First-principles data

We ran PBE on WRu4Ir [Amm2] (-2.4% uniaxial strain along [100]) and found that its DOS near E_F (about ±0.2 eV) is 0.814 states/eV per atom.
We ran HSE06@PBE on LiBiHf2O6 [P4/mmm] and found that its calculated energy gap is 3.3 eV.
When SnSi2 [P3m1] is calculated with rev-vdW-DF2, the calculated energy gap is 0.0 eV.
When Ni4GeSi3 [Pm] ((001) plane strained biaxially by +3%) is calculated with PBE, the DOS near E_F (about ±0.2 eV) is 0.278 states/eV per atom and the mean biaxial stress (tension positive) is 6.949 GPa.
When LaYS3 [P3m1] (-0.5% uniaxial strain along [11-20]) is calculated with MACE-MPA-0+D3(BJ) (machine-learned potential) (remark: without LO-TO splitting), the maximum zone-center phonon frequency (no LO-TO splitting) is 287 cm^-1.
We ran HSE06@PBE on a freestanding sheet of PbSO4 and found that its calculated energy gap is 5.3 eV.
When YTaO4 [P-4m2] is calculated with SevenNet-0 (machine-learned potential), the volume is 12 Å³ per atom. In the lab, YTaO4 (P2/c) shows a volume of 12.25 Å³/atom (diffraction).
When In4Te2SeS [P3m1] ((0001) plane strained biaxially by -4.5%) is calculated with PBE+D3(BJ) (remark: doubtful), the E(ε) − E(0) is 29.82 meV/atom.
We ran PBEsol on wurtzite AlN ((0001) plane strained biaxially by -0.75%) and found that its E(ε) − E(0) is 1.736 meV/atom and its mean biaxial stress (tension positive) is -3.502 GPa.
When Al3InP4 [P-43m] ((001) plane strained biaxially by +1%) is calculated with GFN1-xTB (tight binding), the volume is 23 Å³ per atom.
We ran MACE-MPA-0 (machine-learned potential) on Fe4Co [Fmmm] (-2% [010] uniaxial strain) and found that its E(ε) − E(0) is 4.060 meV/atom and its axial stress under uniaxial loading (tensile positive) is -5.434 GPa.
We ran PET-MAD-S 1.6 (machine-learned potential) on Pb2Si6C5Ge3 [P3m1] and found that its volume is 16 Å³ per atom.
We ran PBE+D3(BJ) on Sn2Mo2S7Se [P3m1] (+0.5% [11-20] uniaxial strain) and found that its volume is 20 Å³ per atom.
When a sheet of PtSe2 (+0.5% uniaxial strain in its plane, at right angles to a shortest lattice vector) is calculated with PBEsol, the E(ε) − E(0) is 0.173 meV/atom and the 2D uniaxial stress σ (positive in tension) is 0.378 N/m.
We ran WC on Tl5Sb4Bi [Cm] and found that its calculated energy gap is 0.0 eV.
We ran PBE on Ta4WMoC6 [P3m1] and found that its ρ_calc is 13.61 g/cm³, its average nearest-neighbor distance ⟨d_NN⟩ is 2.214 angstrom, its lattice parameter along the a axis is 3.140 angstrom, its lattice parameter c is 15.37 angstrom and its mean distance between the molybdenum site and the 6 closest atoms is 2.210 angstrom.